DFT results

Q: What does r²SCAN give for barium magnesium platinum oxide (Ba3MgPtO6) (R-3c)?
A: The root-mean-square displacement of Ba along one axis at 298 K is 0.079 Å, the root-mean-square displacement of Mg along one axis at 298 K is 0.079 Å, the root-mean-square displacement of Pt along one axis at 298 K is 0.058 Å and the root-mean-square displacement of O along one axis at 298 K is 0.086 Å.

Q: What does r²SCAN give for scandium sesquioxide (R-3c) (remark: without LO-TO splitting)?
A: The highest-frequency Γ mode without LO–TO splitting is 649 1/cm.
Experiment gives Sc2O3 (Ia-3) a highest zone-centre phonon of 669 cm⁻¹ (powder, Raman).

Q: What does r²SCAN give for manganese aluminum chromium sulfide (Mn2AlCr3S8) (R-3m) (calculated at 600 K)?
A: The wavenumber below which vibrational modes carry 50% of the heat current is 62 1/cm and the wavenumber below which vibrational modes carry 90% of the heat current is 163 1/cm.

Q: What does r2SCAN+U and HSE06 give for yttrium titanium fluoride (YTiF6) (Immm) (remark: has imaginary modes)?
A: The highest longitudinal-optic (LO) polar mode frequency is 655 1/cm.

Q: What does r2SCAN+rVV10 give for RhSeF (C2/m) (at 600 K)?
A: The v_median of heat carriers along the axis of largest κ is 2.1 km/s and the median τph (heat carriers, highest-κ direction) is 6.1 ps.

Q: What does r²SCAN give for SrB2C2 (I4/mcm)?
A: The B–C nearest-neighbor distance is 1.54 Å and the Sr–C nearest-neighbor distance is 2.88 Å.

Task: estimate the r²SCAN result for SrTi(PO4)2 (C2/c) (calculated at 600 K).
Answer: lattice heat conductivity 1.7 W/m-K, isotopically pure lattice thermal conductivity 1.7 W/m-K, lattice contribution to the thermal conductivity with 100 nm grains 1.6 W/m-K, lattice thermal diffusivity αL 0.62 mm²/s, ρc_v 2.76 MJ/(m³ K) and mode-heat-capacity-weighted average anharmonic linewidth as a percentage of frequency 5.1

Task: estimate the HSE06+SOC result for mobile holes (h⁺) in hexagonal trisodium bismuthide (P63/mmc).
Answer: Seebeck coefficient S at T = 600 K and doping concentration 1e+18 cm⁻³ -37 μV/K, Seebeck coefficient S at T = 600 K and doping concentration 1e+19 cm⁻³ 45 μV/K, Seebeck coefficient S at T = 600 K and doping concentration 1e+20 cm⁻³ 153 μV/K and Seebeck coefficient S at T = 600 K and doping concentration 1e+21 cm⁻³ 72 μV/K